How well do first-principles methods describe C6H18Cl2N2O2 (P-1)?

Volume: calculated: r²SCAN+rVV10 8.55 Å³/atom | measured: 9.00 Å³/atom (293 K, diffraction)